| Crystal | Symmetry | System | Functional | Remark | Average volume per atom [Å3/atom] | experiment |
|---|---|---|---|---|---|---|
| hexagonal Ti6HfAl | P-6m2, hexagonal | - | r2SCAN meta-GGA | - | 17.7 | - |
| monoclinic BaSr2Pb3Se4S2 | C2, monoclinic | - | r2SCAN meta-GGA | - | 30.3 | - |
| rhombohedral InAlPAs | R3m, rhombohedral | at 1 GPa | GFN1-xTB (tight binding) | - | 23.3 | - |
| tetragonal Sr3Sc2Cu2O5S2 | I4/mmm, tetragonal | - | HSE06 hybrid DFT | - | 15.4 | volume 15.42 Å³/atom (diffraction) |
| orthorhombic CaMgSeS | Amm2, orthorhombic | -3.6% uniaxial strain along [010] | DFT (PBEsol) | - | 22.9 | - |
| LaTiPd2Zn | I-4m2 | - | SevenNet-l3i5 (machine-learned potential) | - | 20.2 | - |
| trigonal AlPbO3 | P-31m, trigonal | +1% uniaxial strain along [11-20] | HSE06 hybrid DFT | - | 14.8 | - |
| rhombohedral Mg2CdZnSe4 | R3m, rhombohedral | - | DFT (PBEsol) | - | 25.7 | - |
| hexagonal InSH | P-6m2, hexagonal | - | DFT (PBEsol) | - | 14.2 | - |
| HgPbSe2 | P-4m2 | +2% biaxial strain in the (110) plane | r2SCAN meta-GGA | - | 34.6 | - |
| trigonal Ge2TeSe3 | P-3m1, trigonal | - | rVV10 | - | 24.4 | - |
| ilmenite nickel titanium trioxide | - | -1.5% uniaxial strain along [0001] | r2SCAN meta-GGA | not the ground state | 9.9 | unstrained NiTiO3 (R-3): volume 10.11 Å³/atom (diffraction) |
| TaRu2RhAl2 | P4mm | - | WC | - | 14.3 | - |
| Mg5In | R32 | - | DFT (PBEsol) | - | 22.4 | - |
| monoclinic ScZr2N3 | C2/m, monoclinic | - | DFT (PBEsol) | - | 11.6 | - |
| rhombohedral InGa4P3As2 | R3m, rhombohedral | +1% uniaxial strain along [11-20] | GFN1-xTB (tight binding) | - | 23.5 | - |
| rhombohedral Ti2CSn | R-3m, rhombohedral | - | MACE-MPA-0 (machine-learned potential) | - | 15.3 | - |
| trigonal Ca2YS3 | P-3m1, trigonal | +3% uniaxial strain along [0001] | DFT-LDA | - | 21.1 | - |
| Cd2Hg2ZnSe5 | R3m | +1.2% biaxial strain in the (10-10) plane | r2SCAN0 | - | 27.8 | - |
| tetragonal AgAl2AsSe2 | I-4m2, tetragonal | - | BEEF-vdW | - | 25.2 | - |
| trigonal Au2Al3 | P-3m1, trigonal | - | HSE06 hybrid DFT | - | 17.6 | - |
| MgHg2Zn2Te5 | Imm2 | - | PBEsol+D3(BJ)+U | - | 30.3 | - |
| cubic AuBe | P2_13, cubic | - | HSE06 hybrid DFT | - | 12.8 | volume 12.71 Å³/atom (diffraction) |
| Zn2SnGeP4 | I-4 | - | HISS | - | 21.0 | - |